DFT results

INa [Pm-3m]
functional: TPSS
volume: 33 Å³ per atom
experiment: INa (Fm-3m): volume = 33.90 Å³/atom (diffraction)

AlBN6Sc4 [P3m1]
functional: DFT (r2SCAN)
volume: 12 Å³ per atom

LaYTi2Se6 [Fm-3m]
functional: DFT-PBE
calculated band gap: 0.0 eV

HfTaSi4 [F222], +3.6% shear strain between [100] and [010]
functional: DFT-PBE
density of states within about 0.2 eV of the Fermi level: 0.230 states/eV per atom
energy relative to the unstrained cell: 6.795 meV/atom
shear stress: 3.930 GPa

Ru3Pt [Imm2]
functional: WC
density of states within about 0.2 eV of the Fermi level: 1.070 states/eV per atom
mean Fermi velocity: 3.936 10⁵ m/s

CdPbTe2 [P3m1]
functional: DFT-PBEsol
remark: without LO-TO splitting
highest zone-center phonon: 143 cm⁻¹

Hf3SSe5, free-standing 2D crystal
functional: hybrid DFT (HSE06)
calculated smallest direct gap: 1.378 eV

SnGe7 [P-43m], on the lattice of SnSi7
functional: DFT-PBE
bulk modulus: 100 GPa

O3SnSr [P3m1]
functional: SCAN
calculated band gap: 0.6 eV
experiment: O3SnSr (Pnma): band gap = 4.1 eV

ordered Zn0.5Hg0.5S0.5Se0.5 [P3m1]
functional: DFT-PBEsol
volume: 24 Å³ per atom

Zn3SSe2 [I-4m2], -2% uniaxial strain along [001]
functional: Stillinger-Weber (force field)
energy relative to the unstrained cell: 1.873 meV/atom
uniaxial stress, positive in tension: -1.359 GPa

ScGaN2 [R-3m]
functional: DFT (LDA)
formation energy: -1.3 eV per atom